Q: What does DFT (LDA) give for Ga2Ge2Se5 (space group P-3m1, trigonal)?
A: The volume is 20.8 Å3/atom.

Task: estimate the r²SCAN+rVV10+SOC result for PbSb2O6 (space group P-31m) (+0.8% biaxial strain in the (10-10) plane).
Answer: volume 14.6 Å3/atom
Experimentally, unstrained PbSb2O6 (P-31m) has a volume of 14.54 Å³/atom (diffraction).